Calculations on LaFe$_{2}$Sn in P6$_{3}$/mmc with DFT (LDA) yield a calculated band gap E$_{g}$ of 0.00 eV.

Calculations on Cs$_{2}$LiNF$_{6}$ in Fm$\bar{3}$m with EV93 yield a calculated band gap E$_{g}$ of 2.96 eV.

With hybrid DFT (HSE06), we obtain for LuWO$_{4}$ in Cmmm a calculated band gap E$_{g}$ of 0.00 eV.

With DFT (PBEsol), we obtain for Pd$_{7}$Al in I4/mmm (ε$_{biax}$ = +0.8% in the (001) plane) a calculated band gap E$_{g}$ of 0.00 eV.

Calculations on Sr$_{2}$Rh$_{4}$NiP$_{3}$ in P$\bar{4}$m2 with DFT (PBEsol) yield a calculated band gap E$_{g}$ of 0.00 eV.

Calculations on AgNaIn$_{2}$Te$_{4}$ in I$\bar{4}$ (using the AgCuIn$_{2}$Te$_{4}$ cell parameters) with r2SCAN0 yield a calculated band gap E$_{g}$ of 2.67 eV.

Calculations on Mg2Cd2ZnSe5 in Imm2 (on the lattice of Mg2Cd2ZnS5) with WC yield a calculated band gap E$_{g}$ of 1.86 eV.

Calculations on wolframite-type NiMoO4 in P2/c (spins parallel) with DFT (LDA) yield a calculated band gap E$_{g}$ of 0.00 eV. Experiment gives NiMoO4 (P2/c) a band gap of 1.7 eV (polycrystal, 295 K, optical reflectance edge).

With hybrid DFT (HSE06), we obtain for Ca2CoTeO6 in P21/c (spins alternating (001) planes) a calculated band gap E$_{g}$ of 3.53 eV.

With HISS, we obtain for Zr$_{3}$Pd$_{4}$In$_{2}$ in P$\bar{3}$m1 a calculated band gap E$_{g}$ of 0.00 eV.

With DFT (PBEsol), we obtain for Pt$_{2}$In in P6$_{3}$/mmc a calculated band gap E$_{g}$ of 0.00 eV.

With HISS, we obtain for body-centered tetragonal NbO$_{2}$ in I4$_{1}$/a a calculated band gap E$_{g}$ of 1.92 eV. As measured, NbO2 (I41/a) has a band gap of 0.88 eV.

With hybrid DFT (HSE06), we obtain for In$_{2}$Ge$_{2}$S$_{7}$ in Fd$\bar{3}$m (external pressure of 8 GPa) a calculated band gap E$_{g}$ of 0.00 eV.

Calculations on YSc3O6 in R-3 with DFT (LDA) yield a calculated band gap E$_{g}$ of 4.19 eV.

With DFT (r2SCAN), we obtain for Ca$_{2}$MnBiO$_{6}$ in C2/m (uniaxially strained by -0.8% along [010]) a calculated band gap E$_{g}$ of 0.00 eV.

With r2SCAN+rVV10, we obtain for TiSnPtTe$_{6}$ in Cm (remark: doubtful: the gap is so narrow that the bands may be crossed or inverted) a calculated band gap E$_{g}$ of 0.02 eV.